Calculations on N4 Ta1 Ti2 Zr1 (R3m) with r²SCAN yield a volume of 10.4 A^3/atom.
Calculations on Br1 Cl5 Ge1 K1 Tl1 (Imm2) with r²SCAN yield a volume of 27.1 A^3/atom.
With r²SCAN, we obtain for Cs2 Ge1 Mg1 Te4 (I-42m) a volume of 39.1 A^3/atom.
With PBEsol, we obtain for Al1 Ga2 Sb3 (P3m1) a volume of 28.7 A^3/atom.
With revTPSS, we obtain for YAlF6 (Fm-3m) (+1.5% biaxial strain in the (001) plane) a volume of 16.4 A^3/atom.
With PET-MAD-S 1.6 (machine-learned potential), we obtain for Fr1 Ga1 O2 (I-42d) a volume of 18.8 A^3/atom.
Calculations on Li2 Mg1 S1 Se3 Si1 (Cm) with r²SCAN yield a volume of 22.5 A^3/atom.
With r²SCAN, we obtain for A15 Ti$_3$Sb a volume of 17.6 A^3/atom. Measurements on it find a volume of 17.76 Å³/atom (diffraction).
With r²SCAN, we obtain for F6 Li2 Sn1 (P-31m) a volume of 10.6 A^3/atom.
With MS-B86bl, we obtain for Pd1 Si2 Ti2 (P4/mbm) a volume of 14.8 A^3/atom.
Calculations on Be2ScWS3O3 (P1) with PBEsol yield a volume of 13.0 A^3/atom.
With PBEsol, we obtain for Hg1 Mg3 Te4 (Amm2) a volume of 33.7 A^3/atom.